Computed values

Within GW (G₀W₀@r²SCAN), BiTaO4 (Pnna) is found to have a calculated direct band gap of 4.67 eV, a quasiparticle weight at the valence band maximum of 0.75, a quasiparticle weight at the conduction band minimum of 0.82, a calculated E_g (with SOC) of 4.37 eV and a calculated min. direct gap (incl. SOC) of 4.37 eV. Experimentally, BiTaO4 (phase not stated) has a band gap of 2.7 eV. Experimentally, BiTaO4 (P-1) has a band gap of 3.06 eV (powder, UV-vis diffuse reflectance). Within HSE06, arsenopyrite-type RhP2 is found to have a calculated direct band gap of 1.15 eV and a calculated E_g (with SOC) of 0.82 eV. Experimentally, RhP2 (P21/c) has an optical gap of 1.0 eV (powder, 298 K, approximate, diffuse reflectance).